PBE+D3(BJ) run on monoclinic HfSeTe (Cm), ultrathin sheet, 1-layer finished: work function = 4.78 eV
HSE06 run on SrCaOsH6 (F-43m) finished: calculated band gap = 3.90 eV
PET-OMat-S (machine-learned potential) run on cubic PtNiSi (F-43m) (remark: without LO-TO splitting) finished: highest zone-center phonon = 355 cm-1
AM05 run on tetragonal Ti2Rh (I4/mcm), Ag on the Rh site (Ag_{Rh}), 12.5% Ag-doped finished: density of states within about 0.4 eV of the Fermi level = 1.528 states/eV per atom
r2SCAN+rVV10 run on SnGeS2Se2 (Pm), sheet, 3 layers (remark: doubtful) finished: ionization potential = 5.78 eV
PBE run on (10-10)-oriented rhombohedral TlIn surface (R-3m), 5.0 Å thick (remark: doubtful) finished: density of states within about 0.2 eV of the Fermi level = 0.620 states/eV per atom
PBEsol run on orthorhombic Ge3Si5 (Pmm2), neutral Ge-site vacancy (V_{Ge}) (site 3 of 3), 32 atoms per supercell finished: mean outward shift of the defect site's first shell of neighbours = -0.321 Å, largest shift of a host atom = 0.408 Å
PBE0@PBE run on rhombohedral Sb2Se2Te (R3m), ultrathin sheet, 3 ML finished: calculated band gap = 0.61 eV
PBEsol run on orthorhombic HfSnS4 (Imma) finished: formation energy = -0.96 eV/atom
PBE+D3(BJ) run on hexagonal TaWS4 (P-6m2), La on the Ta site (La_{Ta}), site fraction 1/4 finished: lattice constant a = 3.316 Å, lattice constant c = 12.05 Å, mean distance from the doped site to its 6 nearest neighbours = 2.681 Å, change in volume per atom = 5.785 %
HSE06 run on BaTiO3 (Pm), neutral Ba vacancy, 30-atom cell finished: calculated widest gap near the Fermi level = 2.350 eV, calculated gap between filled and empty levels = 0.283 eV, net spin moment of the cell = 2 μB, largest spin moment on one atom = 0.426 μB [measured: undoped BaTiO3 (tetragonal perovskite): band gap 3.2 eV (approximate value)]
PBE run on rutile GeO2, N on the O site (N_{O}), site fraction 1/16 finished: net spin moment of the cell = 1 μB, largest spin moment on one atom = 0.304 μB
r2SCAN+D3(BJ) run on trigonal InGa3Te2Se2 (P3m1), P on the Se site (P_{Se}) (next to 3 Ga), site fraction 1/8 (remark: doubtful) finished: net spin moment of the cell = 0.223 μB, largest spin moment on one atom = 0.036 μB
PBE run on orthorhombic GaAlSbAs (I212121) finished: hole mass (harmonic mean over directions) = 0.109 m_e, energy of mixing from GaAlSb2 and GaAlAs2 in the P-4m2 structure = 15.01 meV/atom
PBE run on monoclinic Sb2SeTe2 (P21/m) finished: electron effective mass = 0.13 m_e
PBE run on orthorhombic SrPbTi2O6 (Pmm2), N on the O site (N_{O}) (site 4 of 4), 8.33% N-doped finished: net spin moment of the cell = 1 μB, largest spin moment on one atom = 0.530 μB
rev-vdW-DF2 run on orthorhombic BiSeI (Pnma) finished: calculated band gap = 1.35 eV [measured: band gap 1.32 eV (SbSI type)]
r2SCAN run on A15 V3Ir finished: density of states within about 0.4 eV of the Fermi level = 0.664 states/eV per atom
r2SCAN run on MoVSSe3 (P3m1), P substituting for Se (site 1 of 3), under -1% of biaxial strain in the (0001) plane, 16.7% P finished: density of states within about 0.4 eV of the Fermi level = 0.183 states/eV per atom, spin polarisation near the Fermi level = -28.12 %, net spin moment of the cell = 0.845 μB, largest spin moment on one atom = 0.894 μB
RPBE run on Pt2TeSSe2, ultrathin sheet (remark: doubtful) finished: electron affinity = 3.93 eV
PBEsol run on Li3BS3 (Pnma) finished: lattice constant a = 8.128 Å, lattice constant b = 9.981 Å, lattice constant c = 6.138 Å [measured: a = 8.15, b = 10.07, c = 6.159 Å (293 K, diffraction, on the paper's own axes)]
r2SCAN+rVV10 run on PdNiGeSi (P21/m), (010) surface, 6.9 Å film finished: surface energy = 1.76 J/m2
PBE+D3(BJ) run on triclinic MnReS4 (P-1), ultrathin sheet, 1-layer finished: electron affinity = 4.75 eV
PET-OMat-S (machine-learned potential) run on monoclinic Ta7NbC2N2 (Pm) finished: transverse speed of sound in a polycrystal = 2.717 km/s, elastic Debye temperature = 377.4 K
SevenNet-0 (machine-learned potential) run on orthorhombic Mo2AsP (Pmn21) (remark: without LO-TO splitting) finished: highest zone-center phonon = 345 cm-1
vdW-DF-C09 run on (11-20)-oriented rhombohedral Li4AgCuSb2 surface (R3m), 4.6 Å thick finished: calculated band gap = 0.52 eV
PBE run on chalcopyrite ZnGeP2 (I-42d) finished: lattice constant a = 5.500 Å, lattice constant c = 10.85 Å, density = 4.049 g/cm³, mean distance to the nearest neighbour = 2.365 Å, mean distance from P to its 4 nearest neighbours = 2.370 Å [measured: a = 5.465, c = 10.771 Å (chalcopyrite), density 4.17 g/cm³ (chalcopyrite)]
PBEsol run on tetragonal SnGe (I-4m2) finished: volume = 29.2 Å³/atom
PBE run on Hf4AgZnGa6 (C2/m) finished: density of states within about 0.4 eV of the Fermi level = 0.496 states/eV per atom
PBE run on (100)-oriented tetragonal Na4MgTe2Cl2 surface (I4/mmm), 11.8 Å thick finished: calculated band gap = 1.42 eV
r2SCAN run on monoclinic SnSi4C2Ge3 (Cm), P on the Ge site (P_{Ge}) (site 3 of 3), site fraction 1/9 finished: substitution energy = -0.18 eV
PBEsol run on In5GaTe4Se2, sheet finished: formation energy = -0.33 eV/atom